{"compound": "tetragonal BaMn2P2", "space_group": "No. 139", "method": "rev-vdW-DF2", "spin moment per Mn atom [Bohr magnetons]": 1.44, "measured": "ordered moment 4.2 μB (ThCr2Si2-type tetragonal, powder, for Mn, neutron diffraction)"}
{"compound": "pyrophanite (MnTiO3)", "space_group": "No. 148", "method": "r²SCAN+U", "spin moment per Mn atom [Bohr magnetons]": 4.16, "measured": "ordered moment 4.6 μB (for Mn, neutron diffraction)"}
{"compound": "tetragonal BaMn2As2", "space_group": "No. 139", "method": "HSE06+D3", "spin moment per Mn atom [Bohr magnetons]": 4.17, "measured": "ordered moment 3.9 μB (ThCr2Si2 type, for Mn)"}
{"compound": "Heusler Mn2VGa", "space_group": "Fm-3m", "method": "MS2", "spin moment per Mn atom [Bohr magnetons]": 1.53, "spin moment per V atom [Bohr magnetons]": 1.04, "measured": "ordered moment -1.28 μB (for Mn, 295 K, neutron diffraction at room temperature), ordered moment 0.71 μB (for V, 295 K, neutron diffraction at room temperature)"}
{"compound": "Mn2Mo3O8", "space_group": "P63mc", "method": "DFT (PBEsol)", "spin moment per Mn atom [Bohr magnetons]": 3.82, "spin moment per Mo atom [Bohr magnetons]": 0.02, "measured": "ordered moment 4.3 μB (for Mn, 4.2 K, neutron powder diffraction)"}
{"compound": "perovskite NaMnF3", "method": "r²SCAN0", "spin moment per Mn atom [Bohr magnetons]": 4.28}
{"compound": "hexagonal MnPtGa", "space_group": "P63/mmc", "method": "BEEF-vdW", "spin moment per Mn atom [Bohr magnetons]": 3.81}
{"compound": "Heusler Mn2VAl", "space_group": "Fm-3m", "method": "rev-vdW-DF2", "spin moment per Mn atom [Bohr magnetons]": 1.32, "spin moment per V atom [Bohr magnetons]": 0.66, "measured": "ordered moment 1.5 μB (for Mn, give or take 0.3, by neutron diffraction), ordered moment 0.9 μB (for V, by neutron diffraction)"}
{"compound": "cubic MnIrSn", "space_group": "No. 216", "method": "r²SCAN+D3", "spin moment per Mn atom [Bohr magnetons]": 3.88}
{"compound": "tetragonal MnSn2", "space_group": "No. 140", "method": "r²SCAN+D3", "spin moment per Mn atom [Bohr magnetons]": 3.50, "measured": "ordered moment 2.3 μB (tetragonal, for Mn, neutron diffraction)"}
{"compound": "HoMnO3", "space_group": "P63cm", "method": "LAK", "remark": "4f moments left out", "spin moment per Mn atom [Bohr magnetons]": 3.24, "measured": "ordered moment 3.5 μB (hexagonal YMnO3 type, for Mn, neutron diffraction)"}
{"compound": "pyrite-type MnS2", "method": "vdW-DF2", "spin moment per Mn atom [Bohr magnetons]": 4.13, "measured": "ordered moment 5 μB (for Mn, 4.2 K)"}
{"compound": "2-MnP4", "space_group": "No. 2", "method": "BEEF-vdW", "spin moment per Mn atom [Bohr magnetons]": 0.00}
{"compound": "BiMn2O5", "space_group": "Pbam", "method": "r²SCAN+rVV10", "spin moment per Mn atom [Bohr magnetons]": 3.16}
{"compound": "L12-ordered Mn3Ir", "method": "vdW-DF2", "spin moment per Mn atom [Bohr magnetons]": 2.81, "measured": "ordered moment 2.6 μB (L12 (AuCu3 type), for Mn)"}
{"compound": "rutile-type MnF2", "method": "B3LYP", "spin moment per Mn atom [Bohr magnetons]": 4.27, "measured": "ordered moment 5 μB (rutile, for Mn)"}
{"compound": "cubic perovskite KMnF3", "space_group": "No. 221", "method": "BEEF-vdW", "spin moment per Mn atom [Bohr magnetons]": 4.22, "measured": "ordered moment 5.1 μB (perovskite, for Mn, neutron diffraction)"}
{"compound": "MnGeO3", "space_group": "Pbca", "method": "rev-vdW-DF2", "spin moment per Mn atom [Bohr magnetons]": 4.03, "measured": "ordered moment 4.37 μB (orthopyroxene (enstatite type), for Mn, 1.1 K, first Mn sublattice, neutron diffraction)"}
{"compound": "Cu2MnAl Heusler alloy", "space_group": "No. 225", "method": "SCAN", "spin moment per Mn atom [Bohr magnetons]": 3.67, "measured": "ordered moment 4 μB (Heusler, for Mn)"}
{"compound": "Mn2O3", "space_group": "Pbca", "method": "r2SCAN meta-GGA", "spin moment per Mn atom [Bohr magnetons]": 3.32, "measured": "ordered moment 3.3 μB (for Mn, 2 K, neutron powder diffraction)"}
{"compound": "MnPS3", "space_group": "C2/m", "method": "r²SCAN0", "spin moment per Mn atom [Bohr magnetons]": 4.52, "measured": "ordered moment 4.43 μB (for Mn, by neutron diffraction)"}
{"compound": "pyrite-type MnSe2", "method": "HSE06 hybrid DFT", "spin moment per Mn atom [Bohr magnetons]": 4.49, "measured": "ordered moment 5 μB (pyrite, for Mn)"}
{"compound": "Mn4Nb2O9", "space_group": "P-3c1", "method": "r²SCAN+D4", "spin moment per Mn atom [Bohr magnetons]": 4.09, "measured": "ordered moment 5 μB (ordered corundum, for Mn)"}
{"compound": "crednerite (CuMnO2)", "method": "r²SCANh", "spin moment per Mn atom [Bohr magnetons]": 3.31, "measured": "ordered moment 3.03 μB (for Mn, 4 K, neutron powder diffraction)"}